N12 gives IrLaMgSi₂ (space group I4̄m2) a B_0 of 135 GPa.

DFT-HSE06 gives the (112̄0) face of Al₆Cu₂AgNi (space group P3m1) (thickness t = 6.2 Å) a calculated band gap E_g of 0.00 eV.

DFT-r2SCAN gives a neutral La vacancy (V(La)) in Rh₂LaP₂ (space group P3₂21) (vs. pure elements, 30 atoms/cell) an energy of formation of 3.89 eV.

HISS predicts that a Li dopant on a Cu site (Li(Cu)) in CuRh₂Nb (space group P4/mmm) (1 in every 8 substituted) has a density of electronic states g(E) within roughly 0.4 eV on either side of the Fermi level of 0.174 states/eV per atom.

rMS-RPBEl predicts that a neutral Sb vacancy (V(Sb)) in Mg₂CaAsSb (space group P3m1) (vs. pure elements, 45 atoms/cell) (remark: doubtful) has an energy of formation of 2.96 eV.

rev-vdW-DF2 gives Cd substituting for Ga in Sc4Ru2GaSn (space group R-3m) (1 in 4) a density of electronic states g(E) within roughly 0.4 eV on either side of the Fermi level of 0.532 states/eV per atom.

DFT-PBEsol predicts that the (001) face of Zn₂Mo₃N (space group P4₁32) (thickness t = 8.4 Å) has a workfunction of 4.39 eV.

HISS gives a neutral vanadium vacancy (Vac(V)) (7-fold site) in trivanadium heptaoxide (space group Pmmn) (40-atom supercell) a calculated HOMO-LUMO gap of 1.877 eV, a M_tot per cell of 1 μ_B and a largest local magnetic moment (spin contribution) of 0.890 μ_B.

AM05 gives a Co dopant on a Pt site (Co(Pt)) in Pt₂B (space group P6₃/mmc) (1 in every 16 substituted) (remark: doubtful: it includes the strain energy of another functional's geometry) a ΔE_sub of 0.63 eV.

DFT-r2SCAN gives a neutral B vacancy in MgRh2PtB (space group P4/mmm) (30-atom cell) a mean outward relaxation of the nearest neighbours around the defect of -0.098 Å and a maximum atomic displacement in the host lattice of 0.190 Å.

vdW-DF2 gives Sr4GaBi (space group C2/c) a calculated band gap E_g of 0.00 eV.

DFT-r2SCAN predicts that the (112̄0) face of CuMgAs (space group P3m1) (thickness t = 8.2 Å) has an electron affinity χ of 3.78 eV.

DFT-HSE06 predicts that ordered Cd₀.₂Zn₀.₈Se₀.₄Te₀.₆ (space group Cm) has a calculated band gap E_g of 1.73 eV.

DFT-HSE06 gives Ta substituting for Sr in SrGeO3 (space group Pm-3m) (1 in 8) (remark: doubtful: the cell isn't fully relaxed) a calculated largest eigenvalue gap in the neighborhood of the Fermi level of 1.369 eV and a calculated HOMO-LUMO gap of 0.000 eV. In experiments on undoped SrGeO3 (cubic perovskite, Pm-3m), the band gap is 2.7 eV.

r2SCAN+D4 predicts that the (100) surface of Cd2HgS2Te (space group I-4m2) (8.6 Å film) has an E_surf of 0.36 J m-2.

HSEsol predicts that the (100) face of IrSr₂O₃ (space group Immm) (thickness t = 7.3 Å) has a density of electronic states g(E) within roughly 0.2 eV on either side of the Fermi level of 0.251 states/eV per atom.